DFT results

W$_2$MoTe$_2$SSe$_3$, nanosheet
functional: SCAN
remark: doubtful
electron affinity: 3.7 eV

cubic SrTiO$_3$ [Pm-3m], +1.5% biaxial strain in the (111) plane, other dimensions held
functional: DFT (PBEsol)
lowest optical phonon at the zone centre (negative if imaginary): -141.1 cm⁻¹
mean electronic relative permittivity: 6.418
expt.: unstrained SrTiO3 (Pm-3m): electronic permittivity = 6.1 (refractive index squared)

FePd [R-3m], spins ferromagnetic
functional: r2SCAN meta-GGA
density of states within about 0.4 eV of the Fermi level: 0.779 states/eV per atom
spin polarisation near the Fermi level: -66.42 %
largest spin moment on one atom: 3.095 μB
expt.: FePd (CuAu type, P4/mmm): ordered moment = 2.9 μB (for Fe, ordered state)

ordered WS$_{1.5}$Se$_{0.5}$, nanosheet, +3% uniaxial strain along a shortest lattice vector, other dimensions held
functional: HSE06@PBE
remark: doubtful
electron affinity: 3.3 eV

BaHI [P4/nmm], +1.12% shear strain between [100] and [001]
functional: LDA (VWN)
hole mass (harmonic mean over directions): 0.654 m_e

ScNbO$_4$ [Cmmm]
functional: HSE06 hybrid DFT
theoretical smallest direct gap: 3.672 eV
expt.: ScNbO4 (monoclinic wolframite-type, P2/c): band gap = 4.8 eV (powder, UV-vis diffuse reflectance)

GeSe, sheet, -1.6% uniaxial strain in its plane, at right angles to a shortest lattice vector
functional: LAK
remark: doubtful
ionization energy: 6.3 eV

H$_2$SeO$_3$ [P1], at 4 GPa
functional: r²SCAN+D3(BJ)
volume: 9 Å³/atom

zinc-blende CdTe [F-43m]
functional: WC
remark: without LO-TO splitting
top optical phonon: 142 cm-1
expt.: highest zone-centre phonon = 141 cm⁻¹ (Raman scattering)

SnSi$_2$CGe$_2$ [P3m1]
functional: r2SCAN meta-GGA
lattice constant a: 3.792 Å
lattice constant c: 18.86 Å
density: 4.698 g/cm³
mean distance to the nearest neighbour: 2.215 Å
shortest distance from C to its first shell of neighbours: 1.896 Å
longest distance from C to its first shell of neighbours: 1.902 Å

LaYAl$_2$O$_6$ [P4/mmm]
functional: r²SCAN+rVV10
remark: doubtful: it includes the strain energy of another functional's geometry
energy of formation: -3.6 eV/atom

Ta3Ge4Si2 [C2]
functional: r2SCAN meta-GGA
density of states within about 0.2 eV of the Fermi level: 0.360 states/eV per atom